Simulation summary

Task: estimate the DFT-HSE06 result for Cd$_2$HgZnSe$_3$S (space group Pmm2, No. 25).
Answer: lattice constant a 4.194 Å, lattice constant b 8.483 Å, lattice constant c 5.977 Å, density 5.933 g/cm³, mean distance to the nearest neighbour 2.529 Å and shortest distance from Hg to its first shell of neighbours 2.657 Å

Task: estimate the HSE12+SOC result for Cu$_2$MgSiS$_2$Te$_2$ (space group Fmm2, No. 42).
Answer: theoretical band gap 1.7 eV

Task: estimate the DFT-r2SCAN result for SrNiZnGe$_2$ (space group I4mm, No. 107).
Answer: resistivity from phonons at 300 K (in the basal plane) 23.24 μΩ cm, resistivity from phonons at 300 K (along c) 28.53 μΩ cm, electron-phonon coupling constant λ 0.571 and electrons' mean free path at 300 K 6.226 nm

Q: What does DFT (LDA) give for Ge$_3$C (space group C2/m, No. 12)?
A: The theoretical band gap is 0.0 eV.

Q: What does DFT-HSE06 give for GaGeSb (space group P$\bar{3}$m1, No. 164)?
A: The volume is 27 Å³/atom.

Q: What does DFT-PBEsol give for MgZn$_2$S$_2$Se (space group P3m1, No. 156) (-1% biaxial strain in the (0001) plane)?
A: The theoretical smallest direct gap is 1.736 eV.

Task: estimate the PET-OMAD-S+D3(BJ) (machine-learned potential) result for Cu$_2$HgCl$_2$Br$_2$ (space group C2, No. 5).
Answer: lowest optical phonon at the zone centre (negative if imaginary) 27.34 cm⁻¹

Task: estimate the rev-vdW-DF2 result for BSe (space group R-3m) (remark: without LO-TO splitting).
Answer: top optical phonon 1027 cm-1

Q: What does DFT-PBEsol give for ordered W$_{0.5}$Mo$_{0.5}$O$_2$ (space group Cmmm, No. 65) (-2.25% uniaxial strain along [001]) (remark: doubtful)?
A: The energy relative to the unstrained cell is 7.554 meV/atom.

Q: What does DFT-r2SCAN give for TiSi$_2$C$_3$ (space group I$\bar{4}$m2, No. 119)?
A: The energy of formation is -0.2 eV/atom.

Q: What does DFT-PBEsol give for CoIr$_3$Sb$_4$TeSe$_3$ (space group R3, No. 146)?
A: The mean electron mass is 0.36 m_e.

Task: estimate the EAM (force field) result for MgPd$_3$Pt$_2$ (space group P$\bar{3}$m1, No. 164) (on the lattice of MgPd3Ag2) (remark: without LO-TO splitting).
Answer: top optical phonon 346 cm-1

When Ti3Au (Pm-3n) is measured, the volume is 16.54 Å³/atom (diffraction).
Task: estimate the DFT-PBEsol result for beta-Ti3Au (space group Pm-3n).
Answer: volume 16 Å³/atom

Q: What does sX-LDA give for HfZrPtSe$_6$ (space group P3m1, No. 156) (-1% biaxial strain in the (0001) plane)?
A: The volume is 23 Å³/atom.

Q: What does r2SCAN+rVV10 give for Ta4Re (space group R-3m)?
A: The density of states within about 0.2 eV of the Fermi level is 0.825 states/eV per atom.

Task: estimate the r2SCAN+rVV10 result for 3R graphite (C) (-2.4% biaxial strain in the (0001) plane, other dimensions held).
Answer: mean distance to the nearest neighbour 1.385 Å, shortest distance from C to its first shell of neighbours 1.385 Å and longest distance from C to its first shell of neighbours 1.385 Å